Calculated properties

[DFT (r2SCAN)] monoclinic Co3PtRuSi10 (Cm), under an applied pressure of 12 GPa: lattice constant a = 12.23 Å, lattice constant b = 3.681 Å, lattice constant c = 9.276 Å, density = 6.557 g/cm³, mean distance to the nearest neighbour = 2.248 Å, mean distance from the Pt site to its 8 nearest neighbours = 2.489 Å
[DFT (LDA)] TiNbSi4 (Amm2): formation energy = -0.58 eV per atom
[MACE-MPA-0 (machine-learned potential)] GaSe, sheet, +1.5% uniaxial strain in its plane, at right angles to a shortest lattice vector: lowest optical phonon at the zone centre (negative if imaginary) = 56.02 cm⁻¹
[vdW-DF-cx] cubic ordered Si0.5Sn0.5 (Fm-3m): formation energy = 0.26 eV per atom
[DFT (PBE)] rhombohedral LaO6Sc2Y (R32): density = 5.218 g/cm³, mean distance to the nearest neighbour = 2.136 Å, lattice constant a = 5.733 Å, lattice constant c = 13.88 Å, mean distance from the Y site to its 3 nearest neighbours = 2.207 Å
[MACE-MPA-0 (machine-learned potential)] Na2ZrWCl6 (P-3m1) (remark: doubtful: it relaxed to a cell whose proportions differ from the given one's by over 8%; without LO-TO splitting): highest zone-center phonon frequency = 277 cm⁻¹
[DFT (PBE)] YBiAl2O6 (R32): hole mass (harmonic mean over directions) = 1.292 m_e
[rev-vdW-DF2] rhombohedral GeSb2SeTe3 (R3m), (0001) in-plane biaxial strain of +1.6%, no out-of-plane cell relaxation (remark: doubtful): density of states within about 0.2 eV of the Fermi level = 0.251 states/eV per atom
[PBE+D3(BJ)] AuGaOSe (Pmm2), at 2 GPa: density of states within about 0.2 eV of the Fermi level = 0.402 states/eV per atom
[DFT (r2SCAN)] β1-NiZn, +3% uniaxial strain parallel to [100]: density of states within about 0.2 eV of the Fermi level = 0.299 states/eV per atom
[PET-OMat-S (machine-learned potential)] Sc2In2AlBN6 (Cm): lowest optical phonon at the zone centre (negative if imaginary) = -42.63 cm⁻¹
[SevenNet-l3i5 (machine-learned potential)] trigonal AsBrHgZn (P3m1): elastic constant C44 = 4.31 GPa, Poisson's ratio (Hill average) = 0.291, longitudinal speed of sound in a polycrystal = 2.092 km/s, transverse speed of sound in a polycrystal = 1.135 km/s, elastic Debye temperature = 122.9 K
[MACE-MPA-0 (machine-learned potential)] TiTaSi2 (Pmm2): lowest optical phonon at the zone centre (negative if imaginary) = 44.77 cm⁻¹
[PBE0] MgZnO2 (P3m1), -3% uniaxial strain along [11-20]: calculated smallest direct gap = 4.157 eV [measured: MgZnO2 (alloy, P63mc): band gap 4.5 eV (film)]
[MS2] tetragonal AsLi2O6Ta (P4/m): volume = 10.2 Å³ per atom
[SCAN] fluorite O2Ru (remark: doubtful: it includes the strain energy of another functional's geometry): energy relative to the rutile structure = 155.5 meV/atom
[DFT (PBE)] orthorhombic AsNbO4 (Pmn21) (remark: doubtful): hole mass (harmonic mean over directions) = 1.553 m_e
[SevenNet-l3i5 (machine-learned potential)] monoclinic AlEuP2Zn (Cm) (remark: doubtful: it relaxed to a cell whose proportions differ from the given one's by over 8%): volume = 20.4 Å³ per atom
[DFT (LDA)] tetragonal ordered Cd0.5Zn0.5SnO2 (P4mm), under an applied pressure of 2 GPa: volume = 14.1 Å³ per atom
[DFT (r2SCAN)] löllingite-type As2Ru: mean electron effective mass = 0.77 electron masses
[DFT (PBE)] CsRbCu2Hf2N4 (I-42m), +1% biaxial strain in the (001) plane: energy relative to the unstrained cell = 2.433 meV/atom, mean in-plane stress, positive in tension = 2.067 GPa
[SevenNet-l3i5 (machine-learned potential)] rhombohedral LaO2TaTe2 (R-3m) (remark: without LO-TO splitting): highest zone-center phonon frequency = 634 cm⁻¹
[DFT (PBEsol)] trigonal ordered Al0.5In0.5CuO2 (P-3m1) (remark: doubtful): hole mass (harmonic mean over directions) = 3.193 m_e
[r2SCAN+rVV10] cubic ordered Sr0.5Ca0.5Hf0.5Zr0.5O3 (F-43m), under an applied pressure of 3 GPa: mean electron effective mass = 0.51 electron masses